Calculated properties

[LDA] SrScFe4Ge4 [C2/m]: net magnetic moment = 0.39 μB/atom
[PBEsol] Ni3Co4 [I4/mmm]: net magnetic moment = 1.22 μB/atom
[optPBE-vdW] Y2Fe3Al [R-3m]: net magnetic moment = 0.00 μB/atom
[PBEsol] Sc3VFe4 [R-3m]: net magnetic moment = 0.10 μB/atom
[HSE06] Co3Au3Sn2 [Pm], +2% uniaxial strain along [010]: net magnetic moment = 0.00 μB/atom
[PBEsol] WCrPd6 [Pmm2]: net magnetic moment = 0.00 μB/atom
[vdW-DF2] gamma′-trinickel aluminide [Pm-3m], -0.8% uniaxial strain along [111]: net magnetic moment = 0.17 μB/atom; vs experimental value: unstrained Ni3Al (L12, Pm-3m): saturation moment per atom = 0.0575 μB
[PBEsol] NiAgMn3 [Cm]: net magnetic moment = 2.22 μB/atom
[r2SCAN] C10H6Br2CuI4N2 [P-1]: net magnetic moment = 0.04 μB/atom
[HSE06] OsInO4 [P2_1/c] (remark: doubtful: the run may have ended in a false, metastable or unconverged electronic or spin state): net magnetic moment = 0.17 μB/atom
[PBEsol] Ti2Si2O7 [C2/m]: net magnetic moment = 0.18 μB/atom
[LDA] Mn7Pb [Fm-3m], on the lattice of Mn7Ge: net magnetic moment = 2.06 μB/atom
[PBEsol+SOC] Sr2LaRuO6 [P-1]: net magnetic moment = 0.30 μB/atom
[PBEsol] Co4PtMn3 [R3m] (remark: doubtful): net magnetic moment = 0.53 μB/atom
[LDA] CoFe [P-3m1] (remark: not the ground state): net magnetic moment = 1.78 μB/atom; vs experimental value: CoFe (CuZn type, Pm-3m): saturation moment per atom = 2.35 μB (0 K, ordered state)
[PBE+U] Co6SnO8 [I4/mmm]: net magnetic moment = 0.00 μB/atom
[PBEsol] Gd2CN2O2 [P-3m1], +0.8% biaxial strain in the (0001) plane: net magnetic moment = 2.00 μB/atom
[MS-B86bl] Mn2FePt9 [P-3m1]: net magnetic moment = 1.10 μB/atom
[HSE06] LaMnGe [P4/nmm]: net magnetic moment = 1.27 μB/atom
[r2SCAN] monoclinic iron orthoniobate [P2/c], -2% biaxial strain in the (001) plane: net magnetic moment = 0.83 μB/atom
[PBEsol] LaCrC2 [Amm2], at 4 GPa: net magnetic moment = 0.30 μB/atom
[PBEsol] LuFeNS [P4/mmm] (remark: not the ground state): net magnetic moment = 0.78 μB/atom
[HSE06] anti-ThCr2Si2-type Gd2BiO2, +2% biaxial strain in the (001) plane, other dimensions held: net magnetic moment = 2.80 μB/atom
[r2SCAN-L] CsKUBr6 [F-43m], +1.5% biaxial strain in the (111) plane: net magnetic moment = 0.22 μB/atom
[PBEsol+SOC] disodium hexafluoroiridate (Na2IrF6) [P-31m]: net magnetic moment = 0.03 μB/atom
[r2SCAN] Cu2CoPbSe4 [I-42m]: net magnetic moment = 0.32 μB/atom
[WC] FeAlSn [I4mm]: net magnetic moment = 0.33 μB/atom
[OFR2] FePd3 [P4/mmm]: net magnetic moment = 0.00 μB/atom; vs experimental value: FePd3 (Pm-3m): saturation moment per atom = 1.1 μB (magnetic induction)
[B1WC] BeMn3Te4 [P-4m2]: net magnetic moment = 0.00 μB/atom
[r2SCAN+rVV10] Ti2CrCN2 [Fmm2]: net magnetic moment = 0.00 μB/atom
[r2SCAN] FeNi4In5 [P4/mmm]: net magnetic moment = 0.24 μB/atom
[optB86b-vdW+SOC] NbAu2Co [P4/mmm]: net magnetic moment = 0.42 μB/atom